Computed values

At the DFT-r2SCAN level, the (1 0 0) face of TiW3 in C2/m, monoclinic (13.4 Å film) shows a γ_surf of 3.17 J m-2.
At the PBE+D3(BJ) level, a freestanding sheet of rhombohedral InSe (3 layers) shows an energy of cleavage of 0.32 J m-2.
According to vdW-DF2, a freestanding sheet of BiCrS2Br2 in Pmm2, orthorhombic (2 layers) has a spin polarisation near the Fermi level of 99.91 % and a largest on-site spin moment of 3.169 μ_B.
According to DFT-PBEsol, the (1 0 0) face of Hg5STe4 in Imm2, orthorhombic (9.1 Å film) has an average distance from each atom to its closest neighbor of 2.663 Å, a film thickness t from the outermost nuclear positions of 7.454 Å and a shortest interatomic distance d_min of 2.483 Å.
At the DFT (LDA) level, neutral S on the Sn site (next to 6 S) in Sn2S3Te in P3m1, trigonal (24-atom cell) shows a density of states within about 0.4 eV of the Fermi energy of 0.297 states/eV per atom.
According to DFT-r2SCAN, the (11-20) face of SnSi5 in P3m1, trigonal (4.0 Å film, hydrogen-capped) has an ionization energy of 5.22 eV.
At the DFT-r2SCAN level, a neutral Al vacancy in ScAlN2 in P-4m2 (32-atom cell, from the pure elements) (remark: doubtful: it includes the strain energy of another functional's geometry) shows a formation enthalpy of 8.72 eV.
According to DFT-r2SCAN, B substituting for Si in GeSiN2O in P21 (1 in 6) (remark: doubtful: it includes the strain energy of another functional's geometry) has a ΔE_sub of 3.43 eV.
According to rSCAN, neutral interstitial O in C15 NaPt2 in Fd-3m, cubic (24-atom cell, Pt-rich) (remark: doubtful: it includes the strain energy of another functional's geometry) has a formation enthalpy of 0.42 eV.
According to DFT-PBE, a sheet of α-GeSe in Pnma (1 layer) has an ionization energy of 4.48 eV. In the lab, GeSe (orthorhombic (GeS-type, Pnma)) shows an ionisation energy of 5.47 eV (photoemission).
According to PBE+D3(BJ), a freestanding sheet of Al2TeSe in R3m, rhombohedral (4 layers) (remark: doubtful) has an ionization energy of 5.28 eV.
At the SevenNet-0 (machine-learned potential) level, GaAl4N5 in C2/m shows a compression modulus of 263 GPa.
At the r2SCAN+D3(BJ) level, MoSSe in Cm shows an a of 11.21 Å, a b of 6.473 Å, a cell parameter along the c axis of 6.609 Å, a volumetric mass density of 5.976 g/cm³, an average distance from each atom to its closest neighbor of 2.441 Å and a β (conventional cell) of 106.3 degrees.
According to DFT-PBE, the (0 0 1) face of PdPtTe2 in C2/m, monoclinic (20.3 Å film) has a workfunction of 4.80 eV.
At the DFT-PBEsol level, IrCo2Ni in P3m1, trigonal shows a largest on-site spin moment of 1.739 μ_B.
At the PBE+D3(BJ) level, a sheet of W4SeS7 in R3m (1 layer) shows an energy of cleavage of 0.55 J m-2.
At the PBE+D3(BJ) level, a sheet of TaReS4 in Pm (3 layers) (remark: doubtful) shows an ionization energy of 5.24 eV.
At the PET-MAD-S 1.6 (machine-learned potential) level, the (0 0 1) face of eta-AuSn4 in Ccce, orthorhombic (13.3 Å film) shows a γ_surf of 0.44 J m-2.
According to DFT-PBEsol, a neutral C vacancy in Zr2TaC in P63/mmc, hexagonal (32-atom cell, from the pure elements) has a formation enthalpy of 2.02 eV.
At the DFT-r2SCAN level, the (11-20) face of SnGe3 in P3m1, trigonal (8.3 Å film, hydrogen-capped) shows an ionization energy of 4.78 eV.
According to DFT-PBE, the (100) surface of D022 TiAl3 in I4/mmm (7.6 Å film) (remark: doubtful: it includes the strain energy of another functional's geometry) has a γ_surf of 1.78 J m-2.
According to DFT-PBE, a (110)-oriented slab of TaV4 (about 8 Å thick ({321} on the underlying cubic axes), with Ti for the outermost V) has an average distance from each atom to its closest neighbor of 2.533 Å and a thickness between the outermost atoms of 7.196 Å.
According to DFT-PBEsol, Al3GaO6 in R3, rhombohedral has an E_f of -2.80 eV/atom.
At the DFT-HSE06 level, the (0 0 1) face of Ge in P43212, tetragonal (8.9 Å film, hydrogen-capped) shows an ionization energy of 5.44 eV.